- TiLa$_2$SnO$_6$ in #14: DFT-r2SCAN ΔE$_f$ -3.03 eV per atom
- Pt$_2$LaGe$_2$ in #139: HSE12 lowest zone-center optical phonon frequency (negative if imaginary) -55.27 cm⁻¹
- Pt$_3$Ba in #166, uniaxial strain ∥ [11$\bar{2}$0]: -3%: DFT-r2SCAN DOS within ~0.2 eV of E$_F$ 0.529 states/eV per atom, average v$_F$ 5.880 10⁵ m/s, strain energy 15.70 meV per atom, uniaxial stress (tension positive) -6.939 GPa
- PbNa$_2$GeCl$_6$ in #146: EV93 CBM effective mass 1.05 m0
- AgTi$_2$ in #139, uniaxial strain ∥ [100]: +1%: DFT-r2SCAN lattice parameter c 11.73 Å, theoretical density 6.575 g/cm^3, avg. NN distance r$_{NN}$ 2.829 Å, distance from titanium to the closest atom in its first coordination shell 2.793 Å, maximum distance from Ti to its first-shell neighbors 2.971 Å, average lateral strain -0.326 % [experimental value: unstrained AgTi2 (MoSi2 type (C11b), I4/mmm): c = 11.82 Å]
- ordered Ge$_{0.25}$Si$_{0.75}$ in #10, (010) plane strained biaxially by -1.5%: DFT-r2SCAN (remark: without LO-TO splitting) highest-frequency Γ mode without LO–TO splitting 518 cm⁻¹ [experimental value: Ge0.25Si0.75 (diamond-type random alloy, Fd-3m): highest zone-centre phonon 502 cm⁻¹ (film, 300 K, Raman scattering)]
- CuSnS$_2$ in #53: DFT-HSE06 (remark: doubtful: it includes the strain energy of another functional's geometry) ΔE$_f$ -0.04 eV per atom
- La6Pb3O2 in I4/mmm: DFT (LDA) DOS within ~0.4 eV of E$_F$ 0.594 states/eV per atom
- TiNb$_3$C$_2$N$_2$ in #25: DFT-PBEsol mean atomic volume 10.5 Å^3/atom
- KAsF6 in R-3, +1.5% uniaxial strain along [0001]: DFT-r2SCAN (remark: without LO-TO splitting) highest-frequency Γ mode without LO–TO splitting 678 cm⁻¹ [experimental value: unstrained KAsF6 (R-3): highest zone-centre phonon 703 cm⁻¹ (powder, infrared absorption)]
- HfCs$_2$Br$_4$I$_2$ in #139: DFT-r2SCAN relative permittivity ε$_r$ (electronic contribution, averaged over directions) 3.330, zero-frequency electronic refractive index (directional average) 1.825, refractive index difference n$_e$ − n$_o$ 0.060
- cubic CaF$_2$, (110) plane strained biaxially by +1%: revPBE0 computed lowest direct bandgap 10.62 eV [experimental value: unstrained CaF2 (Fm-3m): smallest direct gap 12.1 eV (far-UV reflectance)]
- ordered Mg$_{0.5}$Hg$_{0.5}$Te in #115, (001) plane strained biaxially by +1%: DFT-HSE06 lattice parameter along the a axis 4.670 Å, lattice parameter c 6.373 Å, theoretical density 5.736 g/cm^3, avg. NN distance r$_{NN}$ 2.816 Å, distance from tellurium to the closest atom in its first coordination shell 2.804 Å, maximum distance from Te to its first-shell neighbors 2.850 Å
- PtAu2Cu in Cmmm: DFT-HSE06 transverse elastic wave velocity in the polycrystal 1.596 km s⁻¹, Debye temperature derived from elastic moduli 214.3 K
- GaAl$_4$CuO$_8$ in #160: DFT-r2SCAN computed E$_{gap}$ 0.85 eV
- AuNiMoTi in #99: DFT-HSE06 (remark: doubtful: it includes the strain energy of another functional's geometry) ΔE$_f$ -0.07 eV per atom